Calculated properties

| compound | symmetry | system | observed | functional | remark | highest zone-center phonon frequency [cm⁻¹] |
|---|---|---|---|---|---|---|
| Hg2MgSTe2 | Imm2 | -1% uniaxial strain along [100] | - | PBEsol | without LO-TO splitting | 327 |
| ordered PbS0.8Te0.2 | I-4m2 | - | - | PET-OMat-S (machine-learned potential) | without LO-TO splitting | 216 |
| BaSrTi2O6 | P4/mmm | - | - | PET-OMAD-S (machine-learned potential) | without LO-TO splitting | 740 |
| wurtzite zinc(II) sulfide | - | - | ZnS (F-43m): highest zone-centre phonon 278 cm⁻¹ (at 16 K, by Raman scattering) | SevenNet-0 (machine-learned potential) | without LO-TO splitting | 297 |
| calcium bromide chloride | P2/m | (001)-plane biaxial strain: +2.4% | - | PBEsol | without LO-TO splitting | 227 |
| CuOSbSe | R3m | - | - | PBEsol | without LO-TO splitting | 281 |
| O6ScSn2Ta | Pmm2 | - | - | SevenNet-l3i5 (machine-learned potential) | without LO-TO splitting | 706 |
| rocksalt indium(III) nitride | Fm-3m | - | InN (F-43m): highest zone-centre phonon 457 cm⁻¹ (film, Raman scattering) | r2SCAN | without LO-TO splitting | 284 |